Calculated properties

1. Tl3BiSbCl9 (P3m1): PBE formation energy from the elements -1.01 eV per atom
2. GeSe2, two-dimensional crystal, +3.2% equibiaxial in-plane strain: PBE+D3 electron affinity (EA) 6.00 eV
3. MoN (P63/mmc), +1% biaxial strain parallel to (0001): PET-OMAD-S (machine-learned potential) atomic volume 9.9 Å3/atom [experiment: unstrained MoN (P63mc): volume = 10.01 Å³/atom (diffraction)]
4. ordered Sn0.5Ge0.25Si0.25 (R3m): PBEsol near-Fermi-level density of states (DOS, window half-width ≈ 0.2 eV) 0.190 states/eV per atom, mean Fermi velocity ⟨v_F⟩ 4.737 10⁵ m/s
5. KLaTi2O6 (Pmm2): SevenNet-l3i5 (machine-learned potential) atomic volume 12.3 Å3/atom
6. FeB-type YNi (Pnma), at 5 GPa: PBEsol near-Fermi-level density of states (DOS, window half-width ≈ 0.2 eV) 0.712 states/eV per atom, m.p. 1402 K [experiment: YNi (FeB type, Pnma) at ambient pressure: melting point = 1070 °C]
7. WTaSe2Te2 (P3m1): PBE+D3(BJ) near-Fermi-level density of states (DOS, window half-width ≈ 0.2 eV) 0.544 states/eV per atom
8. Fe2PtPd (I4/mmm): PBE near-Fermi-level density of states (DOS, window half-width ≈ 0.4 eV) 0.767 states/eV per atom, spin polarization around the Fermi energy -52.31 %, largest local magnetic moment (spin contribution) 2.968 μB, ΔE relative to the Pmmm configuration 0.754 meV per atom
9. 4H-SiC, +4.5% biaxial strain parallel to (0001): Vashishta (force field) atomic volume 10.9 Å3/atom [experiment: unstrained SiC (51-layer polytype, R3m): volume = 10.34 Å³/atom (diffraction)]
10. Ru2CoNiPt4 (R-3m), on the lattice of Ru2CoNiAl4: PBE total magnetic moment per atom 0.36 μ_B/atom
11. HfZr2Ni3 (Amm2), +1.2% [100] uniaxial strain: PBE atomic volume 16.6 Å3/atom
12. BeF2 (P6222): PBEsol (remark: without LO-TO splitting) ω_max(Γ) 870 cm⁻¹